* AlBN$_{2}$ [P$\bar{4}$m2]: PBEsol (remark: without LO-TO splitting) highest Γ-point phonon frequency 940 1/cm
* RuO$_{2}$ [P4$_{2}$/mnm]: PBEsol ρ$_{ph}$(300 K) in the ab plane 39.16 μΩ·cm, c-axis electron-phonon resistivity at 300 K 40.53 μΩ·cm, electron-phonon coupling constant λ 0.928, electron mean free path at 300 K 4.366 nm [measured: resistivity = 36.1 μΩ cm (single crystal, 300 K), resistivity = 36 μΩ cm (along c, 295 K, AC four-probe)]
* rock salt PbSe [Fm$\bar{3}$m]: PBE longitudinal sound velocity v$_{l}$ (polycrystalline) 3.224 km/s, transverse acoustic velocity v$_{T}$ in polycrystalline form 1.837 km/s, Θ$_{D}$ (elastic) 195.6 K [measured: longitudinal speed of sound = 3220 m/s, or 3.22 km/s (NaCl type), transverse speed of sound = 1750 m/s, or 1.75 km/s (300 K, ultrasonic pulse-echo), Debye temperature = 138 K (200 K, calorimetric)]
* In$_{2}$AlSb$_{3}$ [I$\bar{4}$m2], using the Ga$_{2}$AlSb$_{3}$ cell parameters: PBEsol electron band mass 0.29 m_0
* zinc blende CdS [F$\bar{4}$3m]: GW (G0W0 from PBEsol) theoretical minimum direct band gap 1.898 eV [measured: band gap = 2.5 eV (β, zincblende)]
* ordered Mg$_{0.5}$Zn$_{0.5}$O [R$\bar{3}$m]: optB88-vdW theoretical energy gap 2.8 eV [measured: Mg0.5Zn0.5O (alloy): band gap = 4.5 eV (film)]
* face-centered cubic Hf: PET-MAD-S 1.6 (machine-learned potential) mean atomic volume 22 Å^3/atom [measured: Hf (P63/mmc): volume = 22.35 Å³/atom (diffraction)]
* CrB-type NbB [Cmcm], uniaxial strain ∥ [010]: +1%: PBEsol minimum optical phonon frequency ω$_{min}$ at the Γ point (imaginary modes negative) 228.5 1/cm, electron-phonon coupling constant λ 0.238, electron mean free path at 300 K 16.30 nm
* RuPtAgTa [F-43m]: AM05 (remark: doubtful) DOS within ~0.2 eV of E$_{F}$ 0.197 states/eV per atom
* Mo: PBE DOS within ~0.4 eV of E$_{F}$ 0.667 states/eV per atom
* α-Ta$_{2}$C, under 6 GPa pressure: PBEsol ρ$_{0}$ × λ (∥ c) 19.76 10⁻¹⁶ Ω m²
* vacancy-ordered double perovskite Rb$_{2}$SnBr$_{6}$: PBEsol (remark: without LO-TO splitting) highest Γ-point phonon frequency 211 1/cm
* KYS2 [R-3m]: revPBE theoretical minimum direct band gap 3.169 eV
* RuAg [R-3m]: MACE-MPA-0 (machine-learned potential) minimum optical phonon frequency ω$_{min}$ at the Γ point (imaginary modes negative) 89.12 1/cm
* ordered In$_{0.5}$Al$_{0.5}$N [P3m1]: revTPSS theoretical energy gap 0.4 eV [measured: In0.5Al0.5N (alloy, wurtzite, P63mc): optical gap = 2.56 eV (film, sputtered on sapphire, degenerate n-type 10^20-10^21 cm-3, Burstein-Moss shifted)]
* SrCd$_{2}$As$_{2}$ [C2/m]: PET-OMAD-S (machine-learned potential) Θ$_{D}$ (elastic) 244.1 K